MgCdSe2 (space group P3m1) was studied in PET-OMAD-S (machine-learned potential), where its cell volume per atom equals 27 A^3/atom. NiAs-type NiSb was studied in r2SCAN, where its cell volume per atom equals 17 A^3/atom. Measurements on it find a volume of 17.22 Å³/atom (diffraction).